Computed values

Compound	Symmetry	Case	Theory	Average volume per atom [Å^3/atom]	expt.
Si₂GeO₆	C222	+2% biaxial strain in the (010) plane	PBEsol	15	-
GaB₅P₆	P31m	-	PET-OMat-S (machine-learned potential)	13	-
CsCl-type AgLa	Pm-3m	-	PBE	28	volume 26.58 Å³/atom (diffraction)
TaAl₁₂	Im3̄	-	PET-OMat-S (machine-learned potential)	17	-
AgAuO	Cmme	+0.8% uniaxial strain along [100]	PBEsol	17	-
In₆N₅Sb	Cm	-	PET-MAD-S 1.6 (machine-learned potential)	18	-
Mn4N	Pm-3m	+1.2% biaxial strain in the (111) plane	PET-OMat-S (machine-learned potential)	11	unstrained Mn4N (Pm-3m): volume 11.57 Å³/atom (diffraction)
PbRu₂NbO₆	P4/mmm	-	MACE-MPA-0 (machine-learned potential)	12	-